Li4ZrO4 (P-43m) by r2SCANh -> energy of formation -2.58 eV per atom [expt.: Li4ZrO4 (phase not stated): formation enthalpy -2.73 eV/atom (single crystal, 298 K)]
LiV2SiO6 (C2) by r2SCAN+U -> energy of formation -2.63 eV per atom
Cs3PbF5 (Pm) by r²SCAN -> energy of formation -2.74 eV per atom
Ge3 Pt1 Sr1 (I4mm) by r²SCAN -> energy of formation -0.66 eV per atom
Eu1 N1 O2 Ta1 (P4/mbm) by r²SCAN -> energy of formation -2.64 eV per atom
Ag1 Cr1 S4 Sn1 (Imma) by r²SCAN -> energy of formation -0.67 eV per atom
As1 N1 O1 Th2 (P3m1) by HSE06 -> energy of formation -2.43 eV per atom
Ra2SrWO6 (I4/m) by r²SCAN -> energy of formation -2.94 eV per atom
Bi1 Fe1 O3 (C2/c) by r²SCAN -> energy of formation -1.46 eV per atom
Ba1 Bi2 F8 (P1) by PBE -> energy of formation -2.80 eV per atom
Cr1 Hg2 O4 (Fd-3m) by r2SCAN+U -> energy of formation -1.01 eV per atom
Ba2 Bi1 Lu1 O6 (R-3) by PBE -> energy of formation -2.41 eV per atom
Cs1 Cu1 Pr2 Te4 (Cmcm) by PBE -> energy of formation -1.18 eV per atom
Ca1 Cs1 Sb1 (P4/nmm) by r²SCAN -> energy of formation -1.03 eV per atom
monoclinic RuP₄ by r2SCAN+rVV10 -> energy of formation -0.52 eV per atom
KIn(CN2)2 (C2/m) by r²SCAN -> energy of formation -0.26 eV per atom
Co1 Mo1 O6 Ru1 (P4₂nm) by r2SCAN+rVV10 -> energy of formation -1.65 eV per atom
Cs1 Ga1 Se3 (P2₁/c) by r2SCAN+rVV10 -> energy of formation -0.94 eV per atom
Ba2 La6 O11 (R-3m) by r2SCAN+rVV10 -> energy of formation -3.55 eV per atom
Ni3 S8 (R-3) by PBE -> energy of formation -0.18 eV per atom
Ba2AgReO6 (Fm-3m) by r²SCAN -> energy of formation -2.19 eV per atom
Au2 Cs2 S1 Se1 (Amm2) by r²SCAN -> energy of formation -0.90 eV per atom
N2 O1 Si2 (R3) by r²SCAN -> energy of formation -1.59 eV per atom [expt.: N2 O1 Si2 (Cmc21): formation enthalpy -888 kJ/mol (powder, 298.15 K, Knudsen-cell mass spectrometry)]
Cs2CoPdF6 (Fm-3m) by r2SCAN+rVV10 -> energy of formation -2.40 eV per atom
Ag2 Ba3 O6 (I4/mmm) by r²SCAN -> energy of formation -1.65 eV per atom
Cr1 Fe1 Ge1 Rh1 (I-4m2) by r²SCAN -> energy of formation -0.14 eV per atom
Be1 Ca2 N4 Y2 (P4/nmm) by r²SCAN -> energy of formation -1.49 eV per atom
In1 Ni1 Sn2 (P4/nmm) by r²SCAN -> energy of formation -0.11 eV per atom
Fe1 Sb1 Ti1 (P4/nmm), nonmagnetic calculation by r2SCAN+rVV10 -> energy of formation -0.22 eV per atom
Cl2 Ga1 H1 (P-1) by r2SCAN+rVV10 -> energy of formation -0.91 eV per atom
Be4 In5 Ir3 S16 (P-1) by r2SCANh -> energy of formation -0.85 eV per atom
Au1 Si1 Y1 (P6₃/mmc) by r²SCAN -> energy of formation -0.92 eV per atom